Simulation summary

HSE06 hybrid DFT gives α-Li₃N (+2% biaxial strain in the (0001) plane) a theoretical band gap Eg of 1.89 eV. Measurements on unstrained Li3N (hexagonal alpha-Li3N, P6/mmm) find a band gap of 2.18 eV (single crystal, optical measurement). mBJ predicts that ordered Mg₀.₅Zn₀.₅O (#156) (+1% biaxial strain in the (0001) plane) has a theoretical band gap Eg of 3.24 eV. Experimentally, Mg0.5Zn0.5O (alloy, P63mc) has a band gap of 4.5 eV (film). rev-vdW-DF2 gives orthorhombic La₂Ti₂O₇ (#36) a theoretical band gap Eg of 2.84 eV. Experimentally, La2Ti2O7 (monoclinic perovskite, P21) has a band gap of 3.8 eV. DFT (PBEsol) predicts that Ta3WN4 (Imm2) (+2% biaxial strain in the (010) plane, other dimensions held) has a theoretical band gap Eg of 0.00 eV. HSE06@PBE predicts that RbCdF₃ (#221) (-0.75% biaxial strain in the (110) plane) has a theoretical band gap Eg of 5.07 eV. PBE0@PBE gives ordered Mg₀.₅Hg₀.₂₅Zn₀.₂₅Se (#8) a theoretical band gap Eg of 2.62 eV. r2SCAN meta-GGA gives ZB GaAs (+4.5% shear strain between [110] and [001]) a theoretical band gap Eg of 0.73 eV. Measurements on unstrained GaAs (zincblende, F-43m) find a band gap of 1.43 eV. DFT-LDA predicts that Mg₃Cu₃P₄ (#215) (on the lattice of Mg3Cu3As4) has a theoretical band gap Eg of 0.00 eV. PBE+D3(BJ) predicts that MgAl₂SnO₆ (#164) (-1% biaxial strain in the (0001) plane) (remark: doubtful: the gap is so narrow that the bands may be crossed or inverted) has a theoretical band gap Eg of 0.09 eV. GW (G0W0 from LDA) gives ordered Ga₀.₅In₀.₅N (#156) a theoretical band gap Eg of 1.00 eV. Experiment gives Ga0.5In0.5N (alloy, wurtzite, P63mc) a band gap of 1.75 eV (film, 295 K, optical absorption). HSEsol predicts that PbGeO₂ (#8) has a theoretical band gap Eg of 2.21 eV. GW (G0W0 from PBE) gives cubic CsGeBr₃ (#221) a theoretical band gap Eg of 1.24 eV. HSE06@PBE predicts that AgGaS₂ (#122) (on the lattice of AgGaSe2) has a theoretical band gap Eg of 1.69 eV. Measurements on unstrained AgGaS2 (I-42d) find a band gap of 2.73 eV. DFT-LDA gives PbZnS₂ (#166) a theoretical band gap Eg of 0.00 eV. PW91 predicts that a sheet of GeSe has a theoretical band gap Eg of 1.29 eV. GW (G0W0 from PBE) gives ordered Mg₀.₂₅Cd₀.₇₅O (#156) a theoretical band gap Eg of 0.61 eV. HSE06 hybrid DFT predicts that Ge₂BiSbTe₅ (#1) (remark: doubtful: the k-points may have missed a band edge, or a crossing of bands) has a theoretical band gap Eg of 0.46 eV. GLLB-SC gives ordered NaAgSe₀.₂₅S₀.₂₅Te₀.₅ (#107) a theoretical band gap Eg of 1.22 eV. r2SCAN meta-GGA predicts that Nb₂VCN₂ (#107) has a theoretical band gap Eg of 0.00 eV. AM05 predicts that LaLuO₃ (#156) (+0.8% biaxial strain in the (0001) plane) has a theoretical band gap Eg of 4.06 eV. In the lab, unstrained LaLuO3 (perovskite, Pnma) shows an optical gap of 5.6 eV. DFT-LDA predicts that Zn2SSe (P3m1) has a theoretical band gap Eg of 1.52 eV. DFT (PBE) predicts that CoAsO₃ (#161) (+3% biaxial strain in the (0001) plane, other dimensions held) (remark: doubtful: the gap is so narrow that the bands may be crossed or inverted) has a theoretical band gap Eg of 0.09 eV. DFT (PBEsol) gives Bi₂TiAlO₆ (#87) (at 6 GPa) a theoretical band gap Eg of 0.00 eV. DFT (PBE) predicts that Sn3PbS4 (Pm-3m) has a theoretical band gap Eg of 0.00 eV. HSE06 hybrid DFT predicts that ordered InP₀.₂As₀.₈ (#119) (+3% uniaxial strain along [110], other dimensions held) has a theoretical band gap Eg of 0.29 eV. r2SCAN meta-GGA gives ilmenite-type KSbO₃ a theoretical band gap Eg of 3.54 eV. HSE03 gives Sc₂Ge₂Te₅ (#164) (+2.4% biaxial strain in the (0001) plane) a theoretical band gap Eg of 0.92 eV. revPBE predicts that Ga₂NAs (#115) (+3.38% shear strain between [100] and [001]) has a theoretical band gap Eg of 0.00 eV. HSE06@PBE predicts that ordered Cd₀.₅Hg₀.₅BeS₂ (#156) (-1.5% uniaxial strain along [0001]) has a theoretical band gap Eg of 2.06 eV. DFT (PBE) predicts that ordered Hf₀.₅Zr₀.₂₅Ti₀.₂₅O₂ (#121) has a theoretical band gap Eg of 3.42 eV. DFT (PBEsol) gives a 2D form of Ge₂Bi₃SbTe₈ (+3% biaxial strain in its plane) a theoretical band gap Eg of 0.60 eV. DFT (PBE) predicts that CdFe2O4 (I41/amd) (-1% biaxial strain in the (001) plane) has a theoretical band gap Eg of 0.00 eV. As measured, CdFe2O4 (Fd-3m) has a band gap of 2.3 eV (n-type).